manganese aluminium boride MAB phase, [100] axis strained uniaxially by +1% by r²SCAN+rVV10 -> mean atomic volume 8.9 Å^3/atom [observed: unstrained Mn2AlB2 (Cmmm): volume = 9.35 Å³/atom (diffraction)]
monoclinic lutetium sesquitelluride (No. 11) by rev-vdW-DF2 (remark: doubtful: it includes the strain energy of another functional's geometry) -> formation enthalpy -1.28 eV atom⁻¹